Fe6PtCu (P4/mmm) by r2SCAN -> magnetization M 2.14 μB per atom
zirconia (P42/nmc) by LDA -> average volume per atom 10.8 A^3/atom; vs experiment: volume 11.13 Å³/atom (diffraction)
CaAl2 (P6/mmm), initial symmetry P6/mmm by vdW-DF-cx -> DOS near E_F (about ±0.2 eV) 0.452 states/eV per atom, Fermi-surface average of v_F 7.428 10⁵ m/s, isotropic shear modulus μ (Hill approximation) 42.57 GPa, E_Hill 99.48 GPa, second-order elastic constant C11 138.0 GPa, second-order elastic constant C12 26.34 GPa; vs experiment: CaAl2 (Fd-3m): Young's modulus 85.5 GPa (nanoindentation)
La2NiLiSb4 (P-4m2) by revPBE -> DOS near E_F (about ±0.2 eV) 0.419 states/eV per atom
Al5C3N (P63/mmc), +2% strain along [0001], no Poisson relaxation by PET-MAD-S 1.6 (machine-learned potential) -> elastic strain energy 4.220 meV atom⁻¹, σ (uniaxial, tension positive) 5.951 GPa
WGeO4 (I-4m2) by PET-OMAD-S (machine-learned potential) -> min. optical phonon freq. at Γ (imag. as negative) 21.32 cm-1
CoSO4 (Cmcm), spins alternating (001) planes by r2SCAN+rVV10 -> magnetization M 0.00 μB per atom
PZT 50/50 (Pmm2), (001) biaxial strain, ε = -0.8% by PBEsol (remark: doubtful) -> electron band mass 1.01 mₑ
3C-barium ruthenate by HSEsol -> magnetization M 0.40 μB per atom; vs experiment: saturation moment per atom 0.16 μB (3C cubic perovskite)
WVP2Cl2 (P-6m2) by rev-vdW-DF2 -> calculated band-gap energy 0.00 eV
SnSi4C5 (I-4m2) by PBEsol -> second-order elastic constant C33 339.0 GPa, second-order elastic constant C44 193.0 GPa, Hill-averaged Poisson ratio 0.194, H_V (empirical estimate) 23.38 GPa, polycrystalline longitudinal elastic wave velocity v_l 9.777 km/s, polycrystalline transverse sound velocity 6.025 km/s
Ta2NbN3 (Imm2) by r2SCAN -> DOS near E_F (about ±0.4 eV) 0.058 states/eV per atom
NiAs-type magnesium sulfide by PBE (remark: doubtful: it includes the strain energy of another functional's geometry) -> relative energy E_rel (reference: P63mc structure) 13.70 meV atom⁻¹
Mo2GeSi3 (Aem2) by PBE -> average volume per atom 14.1 A^3/atom
Rb4EuMg3F12 (R-3m) by PBE+U -> largest local magnetic moment (spin contribution) 6.740 μ_B
ErMn6Al6 (Immm) by PBE -> average volume per atom 14.4 A^3/atom